DFT results

In the lab, unstrained Sn2S3 (Pnma) shows a band gap of 1.1 eV (single crystal, 300 K, indirect, XPS and IPES).
Task: estimate the DD-RSH-CAM+SOC result for ottemannite ditin trisulfide (under biaxial strain of -1.5% in the (001) plane, other dimensions fixed).
Answer: theoretical bandgap energy 1.19 eV

Q: What does PBEsol give for Y2ScZn3 (P4/mmm)?
A: The theoretical bandgap energy is 0.00 eV.

Task: estimate the ωB97X result for ordered Al0.25Ga0.75P (P3m1).
Answer: theoretical bandgap energy 6.54 eV

In the lab, unstrained Nb2Pt (P42/mnm) shows a band gap of 0 eV (a metal, no gap).
Q: What does r2SCAN give for Nb2Pt (I4/mcm) (in the unit cell of Nb2Co)?
A: The theoretical bandgap energy is 0.00 eV.

Q: What does PBEsol give for ordered Ge0.25Sn0.75O2 (Pmmm) (in the unit cell of HfSn3O8) (remark: doubtful: the gap is so narrow that the bands may be crossed or inverted)?
A: The theoretical bandgap energy is 0.09 eV.

Task: estimate the MGGAC result for Be3HgTe4 (P-43m) (-1.5% (110) biaxial strain).
Answer: theoretical bandgap energy 1.76 eV

Task: estimate the HSE06+D3(BJ) result for InS3 (P1).
Answer: theoretical bandgap energy 1.96 eV

In experiments on unstrained Ba2FInO3 (P4/nmm), the band gap is 4.28 eV (powder, diffuse reflectance).
Q: What does v2-sregTM give for Ba2FInO3 (P4/nmm) (+2% (001) biaxial strain)?
A: The theoretical bandgap energy is 2.44 eV.